Computed values

* B2 RuAl [Pm-3m], at 6 GPa: DFT-PBE volume 13.3 Å³ per atom; vs experiment: RuAl (Pm-3m) at ambient pressure: volume = 13.39 Å³/atom (diffraction)
* Tc [Fm-3m]: DFT-PBEsol volume 14.0 Å³ per atom; vs experiment: Tc (P63/mmc): volume = 14.30 Å³/atom (diffraction)
* willemite-II Si<sub>3</sub>N<sub>4</sub>: DFT-PBEsol volume 9.6 Å³ per atom; vs experiment: Si3N4 (P63/m): volume = 10.39 Å³/atom (150 K, diffraction)
* hcp Mg: EAM (force field) volume 23.1 Å³ per atom; vs experiment: volume = 23.79 Å³/atom (diffraction)
* omega-phase Hf: DFT-PBEsol volume 21.4 Å³ per atom; vs experiment: Hf (P63/mmc): volume = 22.38 Å³/atom (diffraction)
* Be [P6<sub>3</sub>/mmc], at 4.5 GPa: DFT-PBEsol volume 7.6 Å³ per atom; vs experiment: Be (P63/mmc) at ambient pressure: volume = 8.11 Å³/atom (diffraction)
* Mg8PbSi3 [Pm-3m]: DFT (LDA) volume 22.1 Å³ per atom
* zinc-blende AlP: GFN1-xTB (tight binding) volume 21.5 Å³ per atom
* A15 Mo3Si [Pm-3n]: DFT-r2SCAN volume 14.6 Å³ per atom; vs experiment: volume = 14.64 Å³/atom (diffraction)
* L12 Zr<sub>3</sub>Al, at 8 GPa: PET-MAD-S 1.6 (machine-learned potential) volume 19.5 Å³ per atom; vs experiment: Zr3Al (Pm-3m) at ambient pressure: volume = 21.18 Å³/atom (diffraction)
* MoP [P-6m2], +4.5% biaxial strain in the (10-10) plane: DFT-PBEsol volume 14.9 Å³ per atom; vs experiment: unstrained MoP (P-6m2): volume = 14.35 Å³/atom (diffraction)
* zinc-blende ZnTe: bond-order (force field) volume 27.4 Å³ per atom; vs experiment: volume = 28.08 Å³/atom (diffraction)
* C15 CaNi<sub>2</sub>: DFT-PBE volume 15.6 Å³ per atom
* NaInO2 [R-3m], +1.2% biaxial strain in the (0001) plane: DFT-PBEsol volume 12.6 Å³ per atom
* NaCl-type BaS, +0.75% biaxial strain in the (111) plane: DFT-PBE volume 34.4 Å³ per atom; vs experiment: unstrained BaS (Fm-3m): volume = 32.58 Å³/atom (diffraction)
* L10 PtZn [P4/mmm], at 2.5 GPa: DFT-PBEsol volume 13.8 Å³ per atom; vs experiment: PtZn (P4/mmm) at ambient pressure: volume = 14.40 Å³/atom (diffraction)
* Cr [Im-3m], at 8 GPa: PET-OMAD-S (machine-learned potential) volume 10.8 Å³ per atom; vs experiment: Cr (Im-3m) at ambient pressure: volume = 11.99 Å³/atom (diffraction)
* TiNbC<sub>2</sub> [P4/mmm], 1 + 1 superlattice: DFT-r2SCAN volume 10.7 Å³ per atom
* GaBP<sub>2</sub> [P-4m2], at 1.5 GPa: PET-OMat-S (machine-learned potential) volume 15.7 Å³ per atom
* Ta<sub>2</sub>VWC<sub>2</sub> [P3m1]: revPBE volume 13.1 Å³ per atom
* Hf2TiSi3 [P-3m1]: DFT-r2SCAN volume 18.2 Å³ per atom
* Ge3Si [P3m1], -3% biaxial strain in the (0001) plane: DFT-r2SCAN volume 20.9 Å³ per atom
* L12 Pd3Sn [Pm-3m]: DFT-PBEsol volume 15.7 Å³ per atom; vs experiment: volume = 15.71 Å³/atom (diffraction)
* L12 TaIr<sub>3</sub>: optB88-vdW volume 15.1 Å³ per atom; vs experiment: volume = 14.70 Å³/atom (diffraction)